First-principles data

CN4Zr5 (I4/mmm, No. 139) / DFT-PBE / unit-cell parameter a 3.265 Å / lattice constant c 23.12 Å / volumetric mass density 7.061 g/cm3 / mean nearest-neighbour distance 2.302 Å / minimum interatomic distance 2.296 Å
α-thorium disilicide, neutral missing silicon atom (VSi), periodic cell with 30 atoms / DFT (r2SCAN) / density of states N(E) averaged over approximately EF ± 0.4 eV 0.623 states/eV per atom
sinoite (disilicon dinitride oxide), (110) face, t_film = 14.0 Å / DFT (LDA) / surface formation energy 2.1 J/m^2
L12 MnNi3, (111) face, t_film = 8.2 Å / DFT-PBE / surface formation energy 2.0 J/m^2
Bi2SSb2Te5 (Cm, No. 8) / revTPSS / theoretical largest energy gap near the Fermi level 0.429 eV / theoretical energy separation between the highest filled and lowest empty states 0.429 eV
In2SeS (R3m), sheet, 2 layers / PBE+D3(BJ) (remark: doubtful) / EA 4.8 eV
ordered Ge0.75Si0.25 (P3m1, No. 156), boron atom occupying a silicon lattice site (BSi) (site 1 of 2), 1/8 substitution / DFT (LDA) (remark: doubtful: it includes the strain energy of another functional's geometry) / substitutional energy 0.9 eV
ordered TiGa0.5Al0.5 (P4/mmm, No. 123), (110) face, t_film = 6.0 Å / DFT-PBEsol / WF 4.1 eV
SiGe5N8 (Pm), neutral N vacancy (site 1 of 8), 28-atom cell, from the pure elements / PBE+D3(BJ) (remark: doubtful: it includes the strain energy of another functional's geometry) / formation energy 3.5 eV
ZnTe (F-43m), (110) surface, 8.6 Å film / SCAN / EA 3.2 eV [experiment: ZnTe (F-43m): electron affinity 3.5 eV (300 K)]
CoCuAl2 (Cmme), (110) surface, 4.2 Å film / MACE-MPA-0 (machine-learned potential) / surface formation energy 1.4 J/m^2
ordered NiSe0.5Te0.5 (R3m, No. 160) / optB88-vdW (remark: doubtful: it includes the strain energy of another functional's geometry) / heat of formation -0.1 eV/atom
ordered Zr0.5Ti0.5Si (Pmn2_1, No. 31) / DFT-PBEsol / density of states N(E) averaged over approximately EF ± 0.4 eV 0.383 states/eV per atom
Al3CuNiPt (P4mm, No. 99), neutral aluminum on the copper site (AlCu), 24-atom host supercell, chemical potentials taken from the elemental phases / MACE-MPA-0 (machine-learned potential) / formation energy 1.2 eV
Al2InN6Sc2Y (C2, No. 5) / DFT (r2SCAN) (remark: doubtful: it includes the strain energy of another functional's geometry) / energy of mixing ΔE_mix (reference states: YScAlN3 and InScAlN3, both in space group Imm2) -10.77 meV/atom
AuCuSb2 (P-3m1, No. 164), (10-10) face, t_film = 3.7 Å / PET-OMat-S (machine-learned potential) / surface formation energy 0.3 J/m^2
CrB-type calcium monosilicide, (001) face, t_film = 5.8 Å / DFT (r2SCAN) / density of states N(E) averaged over approximately EF ± 0.2 eV 1.061 states/eV per atom
nickel monoaluminide (R-3m, No. 166) / DFT (LDA) (remark: doubtful: it includes the strain energy of another functional's geometry) / heat of formation -0.4 eV/atom [experiment: NiAl (Pm-3m): formation enthalpy -120 kJ/mol (give or take 0.041, by oxide melt solution calorimetry)]
Al2GaInO6 (R3, No. 146) / LDA (VWN) (remark: doubtful: it includes the strain energy of another functional's geometry) / energy of mixing ΔE_mix (reference states: InAlO3 and GaAlO3, both in space group R32) 3.984 meV/atom
ordered In0.5Ga0.5Se (Pm, No. 6), 2D slab, 2-layer slab / DFT (LDA) / EA 4.7 eV
rutile stannic oxide, (001) face, t_film = 8.1 Å / rigid-ion Morse (force field) / surface formation energy 2.6 J/m^2
N5NbTi3Zr (I4mm, No. 107), sulfur atom occupying a nitrogen lattice site (SN) (next to 1 Nb and 5 Ti), 20% S doping / DFT-PBEsol / density of states N(E) averaged over approximately EF ± 0.4 eV 0.407 states/eV per atom
Ga4MgO8Zn (F-43m, No. 216), neutral zinc on the gallium site (ZnGa), periodic cell with 28 atoms / DFT-PBEsol / theoretical largest energy gap near the Fermi level 2.245 eV / theoretical energy separation between the highest filled and lowest empty states 0.000 eV [experiment: undoped Zn0.5Mg0.5Ga2O4 (alloy, spinel, Fd-3m): optical gap 4.75 eV (single crystal, 298 K, direct, from α² extrapolation, optical absorption)]
C14 Mg2Y (P6_3/mmc, No. 194), (10-10) face, t_film = 15.6 Å / DFT-PBEsol / density of states N(E) averaged over approximately EF ± 0.2 eV 1.162 states/eV per atom
2H-tungsten telluride, 2D slab, 4-layer slab / rev-vdW-DF2 (remark: doubtful) / harmonic mean of the directional hole effective masses 0.419 m₀
PdRuSi2 (P2_1, No. 4), (001) face, t_film = 4.7 Å / DFT-PBEsol / ionization potential (IP) 4.8 eV
Ni2SiO4 (Fd-3m) / DFT (LDA) (remark: doubtful) / net spin moment 0.6 μB/atom
ordered CdSe0.5Te0.5 (P3m1, No. 156), (11-20) face, t_film = 11.3 Å / DFT-PBE / ionization potential (IP) 5.5 eV
hexagonal close-packed metallic lead, (0001) face, t_film = 8.8 Å / DFT-PBE / WF 3.9 eV [experiment: Pb (fcc, Fm-3m): work function 4.25 eV (photoelectric emission)]
GePt2SiTi2 (P-4m2, No. 115), copper atom occupying a platinum lattice site (CuPt), 1/8 substitution / DFT-PBEsol (remark: doubtful: the moment doesn't fit the electron count, so bands are partly filled on this k-mesh) / total spin moment per cell 0.622 μ_B / maximum local spin moment 0.074 μ_B
O4RuTi (Cmmm, No. 65), (010) face, t_film = 6.7 Å / DFT (r2SCAN) / WF 5.8 eV
ZrNb2 (Fmmm), (010) surface, 4.9 Å film / DFT-PBEsol / theoretical E_gap 0.0 eV